{"compound": "MnFePtCo", "space_group": "Pmmm", "system": "+1% biaxial strain in the (100) plane", "method": "rSCAN", "remark": "doubtful: it relaxed to a cell whose proportions differ from the given one's by over 8%", "computed band gap [eV]": 0.00}
{"compound": "cubic ordered CdTe0.75Se0.25", "space_group": "P-43m, No. 215", "system": "-0.5% biaxial strain in the (111) plane", "method": "DFT-PBE", "energy relative to the unstrained cell [meV/atom]": 0.499, "mean in-plane stress, positive in tension [GPa]": -0.344}
{"compound": "cubic TiPtSi", "space_group": "F-43m, No. 216", "system": "+1% uniaxial strain along [001], other dimensions held", "method": "GW (G0W0@PBEsol)", "computed band gap [eV]": 1.24}
{"compound": "Pb4S2SeTe", "space_group": "Pm", "method": "optB86b-vdW", "volume [Å³/atom]": 29.7}
{"compound": "Sn3PbO4", "system": "two-dimensional crystal", "method": "DFT-PBEsol", "lattice constant a [Å]": 5.406, "mean distance to the nearest neighbour [Å]": 2.221, "height between the outermost atoms [Å]": 2.441, "shortest distance from Pb to its first shell of neighbours [Å]": 2.327, "longest distance from Pb to its first shell of neighbours [Å]": 2.327}
{"compound": "tetragonal Pb2TiNbO6", "space_group": "P4/mmm, No. 123", "method": "rVV10", "net magnetic moment [μB/atom]": 0.01}
{"compound": "cubic perovskite BaZrO3", "method": "DFT-PBE", "computed band gap [eV]": 3.28, "experiment": "band gap = 5.0 eV (perovskite, powder, optical spectroscopy)"}
{"compound": "B2 PdMn", "space_group": "Pm-3m", "system": "+3% biaxial strain in the (110) plane, other dimensions held", "method": "DFT-PBE", "net magnetic moment [μB/atom]": 0.00}
{"compound": "cubic CsPbBr3", "space_group": "Pm-3m", "method": "DFT-PBE", "volume [Å³/atom]": 43.1, "experiment": "volume = 40.45 Å³/atom (diffraction)"}
{"compound": "monoclinic B6AlSb7", "space_group": "Cm, No. 8", "system": "+2.4% uniaxial strain along [100]", "method": "DFT-PBE", "remark": "doubtful: the gap is so narrow that the bands may be crossed or inverted", "computed smallest direct gap [eV]": 0.429}
{"compound": "C", "space_group": "Fd-3m", "system": "+1.5% uniaxial strain along [001]", "method": "DFT-PBEsol", "energy relative to the unstrained cell [meV/atom]": 3.927, "uniaxial stress, positive in tension [GPa]": 15.38}
{"compound": "PtNi5", "space_group": "P2/m", "method": "DFT-r2SCAN", "net magnetic moment [μB/atom]": 0.70}
{"compound": "W2Mo2S3Se5", "space_group": "P3m1", "system": "at 2 GPa", "method": "DFT (LDA)", "volume [Å³/atom]": 18.0}
{"compound": "MgHgAl4O8", "space_group": "F-43m", "method": "MACE-MPA-0 (machine-learned potential)", "remark": "without LO-TO splitting", "highest zone-center phonon frequency [cm-1]": 806}
{"compound": "tetragonal Zn5S2Se2Te", "space_group": "I-4m2, No. 119", "system": "+3% uniaxial strain along [001]", "method": "DFT-PBEsol", "energy relative to the unstrained cell [meV/atom]": 2.888, "uniaxial stress, positive in tension [GPa]": 1.531}
{"compound": "orthorhombic FeCo2NiB4", "space_group": "Amm2, No. 38", "system": "-1.2% uniaxial strain along [001]", "method": "DFT-PBEsol", "net magnetic moment [μB/atom]": 0.04}
{"compound": "cubic LuYOsMg", "space_group": "F-43m, No. 216", "method": "DFT-PBEsol", "density [g/cm³]": 9.617, "mean distance to the nearest neighbour [Å]": 2.994, "lattice constant a [Å]": 6.913, "mean distance from the Mg site to its 8 nearest neighbours [Å]": 2.994}
{"compound": "monoclinic CoAgAlAs", "space_group": "Pm, No. 6", "system": "-1.5% biaxial strain in the (001) plane", "method": "DFT-PBE", "volume [Å³/atom]": 15.4}
{"compound": "monoclinic CoNiSi4", "space_group": "C2/m, No. 12", "system": "-1.5% biaxial strain in the (010) plane", "method": "DFT-PBE", "longest distance from Si to its first shell of neighbours [Å]": 2.707, "strain normal to the (010) plane [%]": 1.137}
{"compound": "Au3PdSb", "space_group": "P2/m", "method": "DFT-PBEsol", "computed band gap [eV]": 0.00}
{"compound": "MgAl2O4 spinel", "method": "DFT (LDA)", "remark": "doubtful: it includes the strain energy of another functional's geometry", "formation energy [eV/atom]": -3.51, "experiment": "formation enthalpy = -2299 kJ/mol (298 K, NIST-JANAF thermochemical tables)"}
{"compound": "YSbO4", "space_group": "I41/amd", "method": "DFT-r2SCAN", "volume [Å³/atom]": 14.7}
{"compound": "tetragonal YHF2", "space_group": "P4/mmm, No. 123", "method": "DFT-PBE", "formation energy [eV/atom]": -2.84}
{"compound": "orthorhombic RuW2NbO8", "space_group": "Cmmm, No. 65", "system": "+4.5% uniaxial strain along [001]", "method": "DFT-PBE", "remark": "doubtful", "density of states within about 0.4 eV of the Fermi level [states/eV per atom]": 0.339}